First-principles data

* Pb2OS (P-4m2): LDA V/N 21.6 Å^3/atom
* Ga3InN4 (Cm): MACE-MPA-0 (machine-learned potential) V/N 12.6 Å^3/atom
* ordered Si0.5Ge0.5 (P6_3mc), ε_biax = -4.5% in the (11-20) plane: GGA-PBEsol V/N 20.2 Å^3/atom
* PdNiSi (F-43m): MACE-MPA-0 (machine-learned potential) V/N 14.7 Å^3/atom
* NbCrSi (P-62m): GGA-PBE V/N 14.1 Å^3/atom
* Zr2NiAs2 (P63/mmc): GGA-PBE V/N 17.7 Å^3/atom
* MoC (P6_3/mmc): LAK V/N 10.7 Å^3/atom
* LaAs3O9 (C222_1): SevenNet-l3i5 (machine-learned potential) V/N 16.2 Å^3/atom
* LiSbS2 (I41/amd), at 4 GPa: GGA-PBEsol V/N 18.5 Å^3/atom
* AlB2N3 (Cmcm): rev-vdW-DF2 V/N 9.4 Å^3/atom
* PbGe7 (P3m1): optB86b-vdW V/N 26.0 Å^3/atom
* Fe4CoO5 (I4/mmm): GGA-PBEsol V/N 9.5 Å^3/atom
* HfWN2 (P-6m2), ε_biax = -1% in the (10-10) plane: r²SCAN V/N 10.8 Å^3/atom
* Mo2SbS2 (P2_1/m), ε_biax = -3% in the (001) plane: GGA-PBE V/N 18.7 Å^3/atom [lab value: unstrained Mo2SbS2 (P21/m): volume 18.68 Å³/atom (diffraction)]
* CuGaSeTe (I212121): r²SCAN V/N 24.5 Å^3/atom
* RuCoNi (P3m1), ε_biax = +2% in the (0001) plane: PET-OMat-S (machine-learned potential) V/N 12.4 Å^3/atom